ordered MgS0.25Se0.5Te0.25 [Amm2, No. 38]; PET-OMAD-S (machine-learned potential) (remark: without LO-TO splitting); highest zone-center phonon frequency: 310 cm-1
BaZnNF [P4/nmm]; PBEsol+D3; mean electron effective mass: 0.29 m_e
GaInN2 [P4/nmm]; DFT-PBE; formation energy: 0.25 eV/atom
Na2Mn2AsBi [P4mm]; DFT-r2SCAN; net magnetic moment: 1.42 μB/atom
spinel cadmium gallate, under biaxial strain of +1% in the (001) plane; PBE+D3(BJ); calculated band gap: 1.77 eV; vs measured: unstrained CdGa2O4 (Fd-3m): band gap 3.5 eV (powder, diffuse reflectance)
MnVAsSb [P3m1], at 2 GPa; DFT-r2SCAN; density of states within about 0.2 eV of the Fermi level: 0.545 states/eV per atom; mean Fermi velocity: 3.025 10⁵ m/s; spin polarisation near the Fermi level: 21.33 %; largest spin moment on one atom: 3.205 μB
hcp cadmium, under biaxial strain of +1% in the (0001) plane; DFT-PBE; mean Fermi velocity: 11.78 10⁵ m/s; mean in-plane stress, positive in tension: 0.863 GPa
ordered InSe0.5S0.5 [Pm, No. 6], Pm ordered phase, 61% dissimilar pairs; PBE+D3(BJ); volume: 27.8 Å³/atom